DFT results

Nb-W compound NbW₂ (P3̄m1, no. 164) by PBE → V/N 17 Å³/atom
rock-salt BaS (Fm-3m), +1.6% biaxial strain in the (001) plane by PBEsol → V/N 33 Å³/atom [lab value: unstrained BaS (Fm-3m): volume 32.58 Å³/atom (diffraction)]
delafossite CuO₂Sc (R3̄m, no. 166) by PET-OMat-S (machine-learned potential) → V/N 13 Å³/atom [lab value: volume 12.75 Å³/atom (diffraction)]
rock-salt RbI (Fm-3m), at 2 GPa by PBE → V/N 46 Å³/atom [lab value: RbI (Fm-3m) at ambient pressure: volume 49.47 Å³/atom (diffraction)]
AlBGaP₃ (P3m1, no. 156) by PBE+D3 → V/N 18 Å³/atom
delafossite AgInO₂ (R3̄m, no. 166), at 16 GPa by PBE → V/N 14 Å³/atom [lab value: AgInO2 (R-3m) at ambient pressure: volume 14.63 Å³/atom (diffraction)]
rock-salt CTi (Fm3̄m, no. 225) by r2SCAN → V/N 10 Å³/atom [lab value: volume 10.13 Å³/atom (diffraction)]
GaAl2N3 (I-4m2) by LDA → V/N 10 Å³/atom
rock-salt CNb by MEAM (force field) → V/N 12 Å³/atom [lab value: volume 11.16 Å³/atom (diffraction)]
WMoB (tungsten molybdenum boride) (P3m1, no. 156) by PET-OMat-S (machine-learned potential) → V/N 13 Å³/atom
LaCl₃ (lanthanum chloride) (Fm3̄m, no. 225) by PBE → V/N 23 Å³/atom
zinc-blende SZn, +1.5% biaxial strain in the (001) plane by Stillinger-Weber (force field) → V/N 20 Å³/atom [lab value: unstrained SZn (F-43m): volume 19.84 Å³/atom (diffraction)]